1. Zr2AlN in Cmcm: r²SCAN formation energy from the elements -1.21 eV atom⁻¹
2. strontium aluminum carbide SrAl2C2 in I4/mmm, No. 139, (1 0 3) face: r²SCAN surface formation energy 1.17 J/m^2
3. Ta2Ag3Cs6SbTe12 in Cc, No. 9: r2SCAN+rVV10 bulk modulus B 12 GPa
4. BaAc2ThGeS3 in P4/mmm: r²SCAN formation energy from the elements -1.98 eV atom⁻¹
5. NdTaO4 in I41/a, (114) surface: r²SCAN surface formation energy 1.12 J/m^2
6. L10 NiCo, (1 0 0) face: r²SCAN surface formation energy 2.66 J/m^2
7. MgMoN2 in P63/mmc, (10-10) surface: r²SCAN E_vac − E_VBM 3.37 eV
8. Gd12CuIn3O24 in R-3: HSE calculated bandgap energy 2.84 eV
9. TiSi2 (titanium disilicide) in Immm, No. 71: r²SCAN formation energy from the elements -0.35 eV atom⁻¹ [experiment: TiSi2 (Fddd): formation enthalpy -170 kJ/mol (give or take 0.029, by high-temperature calorimetry)]
10. AlCu3LiSbO6 in C2/c, No. 15: HSE calculated bandgap energy 2.50 eV
11. lanthanum copper antimonide LaCuSb2 in P4/nmm, No. 129, (1 1 1) face: r²SCAN E_vac − E_F 3.76 eV
12. La3SbN in Pm-3m: r²SCAN atomic volume 26.2 Å^3/atom
13. titanium aluminum boride TiAlB4 in P6/mmm, No. 191: r²SCAN bulk modulus B 223 GPa
14. NaCuReCl6 in P21: r2SCAN+rVV10 crystal density 3.87 g cm⁻³, energy above the lowest-energy combination of other phases 38 meV/atom, energy of cohesion 3.47 eV atom⁻¹
15. pyrochlore-type scandium disilicate: r²SCAN net magnetic moment μ 0.00 μB/atom
16. ordered LiCuHg0.5Zn0.5Sn0.5Si0.5S4 in P2, No. 3, S vacancy defect (VS): the study of a defect in HSE06 (with r2SCAN's lattice and size correction) HSE06 donor charge transition level below the conduction band minimum 2.22 eV, defect acceptor ionization energy E_A − E_V calculated with HSE06 1.92 eV, HSE06-calculated depth of the deepest anion vacancy defect level, measured from the nearer of the VBM and CBM 0.43 eV
17. Cu3Se8 in R-3: r²SCAN atomic volume 20.6 Å^3/atom
18. gold indium sulfide AuInS2 in P42/m, No. 84: HSE06+D3 atomic volume 26.7 Å^3/atom
19. In3Al3SiS8 in P4222: HSE calculated direct gap E_g^dir 1.15 eV
20. indium gallium tin phosphide In12Ga11Sn2P23 in Pmm2, No. 25: r2SCANh calculated bandgap energy 0.64 eV
21. FeAsO4 (ferric arsenate) in P3121, No. 152: r2SCAN+U calculated direct gap E_g^dir 3.26 eV, calculated E_g^SOC 3.25 eV
22. CuTe (copper monotelluride) in P3m1, No. 156: r²SCAN modulus of rigidity (G) 13 GPa, Young's modulus (Y) 36 GPa
23. Ag20Bi3PdF32 in I-42m: r²SCAN atomic volume 14.6 Å^3/atom
24. BiOF in Pnma: r2SCAN+rVV10 self-trapping energy for holes 0.39 eV, position of the hole polaron level relative to the valence band edge 1.08 eV